NbAu2 (P6/mmm, hexagonal), at 12 GPa | LAK | V/N 17.0 A^3/atom [lab value: NbAu2 (P6/mmm) at ambient pressure: volume = 16.89 Å³/atom (diffraction)]
KSnP (R3m, rhombohedral) | evGW0@PBEsol | computed Eg 1.49 eV
Ba3Ca3Bi2SbH3 (R32, rhombohedral), at 4 GPa | DFT-r2SCAN (remark: without LO-TO splitting) | highest optical phonon frequency at Γ 993 cm^-1
ordered Cd0.4Hg0.6S0.6Se0.4 (Imm2, orthorhombic) | DFT-r2SCAN (remark: without LO-TO splitting) | highest optical phonon frequency at Γ 265 cm^-1
BaPt3Si2 (P6/mmm, hexagonal), in the BaPt3Ge2 lattice | OFR2 | computed Eg 0.00 eV
ZnHg5Se2Te4 (Cm, monoclinic), at 2 GPa | DFT-r2SCAN (remark: without LO-TO splitting) | highest optical phonon frequency at Γ 182 cm^-1
Y2VSbO8 (I-4m2) | DFT-r2SCAN (remark: without LO-TO splitting) | highest optical phonon frequency at Γ 892 cm^-1
TiTaRuAl3 (Amm2, orthorhombic) | DFT-r2SCAN | ΔHf -0.41 eV atom⁻¹
ordered Mg0.25Hg0.25Zn0.5Te (R3m, rhombohedral) | DFT-PBEsol | electron band mass 0.06 m_e
SrAg3Ga2 (P6/mmm) | DFT-r2SCAN | V/N 20.8 A^3/atom
AlB3As4 (R3m, rhombohedral) | DFT (LDA) | density of states within about 0.2 eV of the Fermi energy 0.088 states/eV per atom
seleninyl fluoride (SeOF2) (P2_1/m, monoclinic) | PET-OMat-S+D3(BJ) (machine-learned potential) | V/N 17.2 A^3/atom [lab value: SeOF2 (Pca21): volume = 16.44 Å³/atom (diffraction)]
SrCuSb (P6_3/mmc, hexagonal) | SevenNet-l3i5 (machine-learned potential) | V/N 26.5 A^3/atom
Au2PtZn4 (R-3m, rhombohedral) | DFT-PBEsol | minimum optical phonon frequency ω_min at the Γ point (imaginary modes negative) 43.44 cm^-1 | phonon-limited basal-plane resistivity at room temperature 7.701 μΩ cm | c-axis electron-phonon resistivity at room temperature 19.90 μΩ cm | λe-ph 0.299 | conduction-electron mean free path at room temperature 15.63 nm
Pb2CdSn3Se6 (C2/m, monoclinic) | DFT-PBEsol | V/N 26.5 A^3/atom
ordered Cs1.5Rb0.5CuP (Pm, monoclinic) | DFT-PBEsol | minimum optical phonon frequency ω_min at the Γ point (imaginary modes negative) 38.11 cm^-1